According to DFT (r2SCAN), orthorhombic Al3P2As [C222, No. 21] has a volume per atom of 21.2 A^3/atom.
At the GFN1-xTB (tight binding) level, NbSi4C5 [P3m1] shows a volume per atom of 11.8 A^3/atom.
At the DFT (r2SCAN) level, ScCu2YO4 [P-3m1] shows a volume per atom of 14.0 A^3/atom.
At the vdW-DF-C09 level, orthorhombic SiSn [Pmma, No. 51] (+3.6% isotropic strain within the (001) plane) shows a volume per atom of 28.3 A^3/atom.
According to DFT (PBEsol), cubic ZnRu2W [Fm-3m, No. 225] (at 7.5 GPa) has a volume per atom of 13.5 A^3/atom.
At the DFT (r2SCAN) level, orthorhombic Ca2SrBaS4 [Cmmm, No. 65] shows a volume per atom of 27.0 A^3/atom.
At the DFT (LDA) level, tetragonal Hf2CO [P4/nmm, No. 129] shows a volume per atom of 11.6 A^3/atom.
At the PET-OMat-S (machine-learned potential) level, cubic Sr3PCl3 [Pm-3m, No. 221] shows a volume per atom of 31.7 A^3/atom.
According to PET-OMAD-S (machine-learned potential), monoclinic InTl3K2Cl6 [C2, No. 5] has a volume per atom of 31.1 A^3/atom.
According to CAM-B3LYP, InGa2AlSb4 [P-42m] has a volume per atom of 30.3 A^3/atom.
According to CHGNet 0.3.0 (machine-learned potential), CuO [P42/mmc] has a volume per atom of 11.1 A^3/atom. Experiment gives CuO (C2/c) a volume of 9.85 Å³/atom (diffraction).
At the HISS level, cubic GaMg3O [Pm-3m, No. 221] shows a volume per atom of 15.2 A^3/atom.